r2SCAN0 predicts that marcasite-type RuP2 (#58) has a lattice parameter a of 5.080 Å, a b of 5.868 Å and a lattice constant c of 2.860 Å. In experiments on it, a = 5.117, b = 5.891, c = 2.871 Å (diffraction, on the paper's own axes).
DFT-HSE06 predicts that RbBO2 (R-3c) has a lattice parameter a of 13.177 Å and a lattice constant c of 7.912 Å. Measurements on it find a = 13.21, c = 7.78 Å.